Calculated properties

1. Si4C (R3m), (11-20) surface, 7.0 Å film: Tersoff (force field) surface formation energy 0.74 J m-2
2. V3Cr3Si2 (No. 155): LDA (remark: doubtful: it includes the strain energy of another functional's geometry) enthalpy of mixing ΔH_mix from the Pm-3n end members V3Si and Cr3Si -59.02 meV per atom
3. MgZr3 (No. 221), (111) surface, 5.1 Å thick layer: PBEsol electronic density of states near the Fermi level (within about 0.2 eV) 1.545 states/eV per atom
4. Pt3NiSi4 (No. 6): PBEsol length of lattice vector a 5.435 Å, lattice parameter b 3.544 Å, lattice parameter c 5.872 Å
5. Al (Fm-3m): r2SCAN mean atomic volume 15.9 Å^3/atom [experiment: volume = 16.60 Å³/atom (diffraction)]
6. MoO3, nanosheet: PBEsol ionization potential 8.49 eV
7. ordered Ga0.5Al0.5N (No. 31), (100) surface, 9.5 Å thick layer: HSE06@PBE ionization potential 6.77 eV
8. FeSi-type PtAl, (110) surface, 6.9 Å thick layer: r2SCAN electronic density of states near the Fermi level (within about 0.2 eV) 0.428 states/eV per atom
9. K2HgAs (P63/mmc), (10-10) surface, 13.5 Å film: PET-MAD-S 1.6 (machine-learned potential) surface formation energy 0.12 J m-2
10. In2NP (Pmn21), (100) surface, 3.8 Å film: PBEsol calculated energy gap 1.54 eV
11. ordered Zr0.5Ti0.5O2 (No. 12): MACE-MPA-0 (machine-learned potential) mean atomic volume 13.6 Å^3/atom
12. NbWSe4 (No. 8), nanosheet, number of layers: 1: r2SCAN+SOC electron work function 5.46 eV
13. w-BN (No. 186): r2SCAN calculated widest band gap in the vicinity of the Fermi level 5.769 eV, calculated E_LUMO − E_HOMO 5.769 eV [experiment: BN (hexagonal (hBN), P63/mmc): optical gap = 5.9 eV (electron energy loss spectroscopy)]
14. ordered Na0.75Li0.25NbN2 (No. 166): HSE06@PBE calculated energy gap 2.09 eV
15. Al3In2Ga3N8 (P-4): PBE+D3(BJ) (remark: doubtful) direction-averaged hole mass mh (harmonic mean) 1.339 m0
16. LaCuAl3 (No. 107), (100) surface, 6.5 Å thick layer: PBEsol (remark: doubtful: it includes the strain energy of another functional's geometry) surface formation energy 1.43 J m-2
17. Ti4NbN5 (C2/m), neutral N vacancy (next to 1 Nb and 5 Ti), 30-atom cell: r2SCAN mean outward displacement of first-shell atoms from the defect site 0.063 Å, maximum host-atom displacement 0.085 Å
18. PtNiGeSi (No. 31): SevenNet-l3i5 (machine-learned potential) bulk elastic modulus 149 GPa
19. collapsed tetragonal CaFe2As2, neutral Fe vacancy defect, periodic cell with 25 atoms: PBEsol mean outward displacement of first-shell atoms from the defect site -0.159 Å, maximum host-atom displacement 0.170 Å
20. In2GaSe3 (No. 8), nanosheet, number of layers: 1: LDA (remark: doubtful) electron affinity (EA) 4.52 eV
21. CeAl2 (No. 227), substitutional Sn impurity at the Al site, 1 in every 16 substituted: PBEsol maximum site-projected spin moment 0.629 μB
22. α-Fe, (001) surface, 5.7 Å thick layer: r2SCAN (remark: doubtful: it includes the strain energy of another functional's geometry) surface formation energy 2.42 J m-2 [experiment: Fe (δ, Im-3m): mean surface energy = 1.91 J/m² (at melting point, in argon, zero creep)]
23. BaSr2O3 (P-3m1), (10-10) surface, 6.4 Å film: PBEsol surface formation energy 1.29 J m-2
24. α-CaGe2, (10-10) surface, 3.5 Å thick layer: PBEsol mean nearest-neighbour distance 2.621 Å, geometric slab thickness excluding atomic radii 3.677 Å, minimum interatomic distance 2.467 Å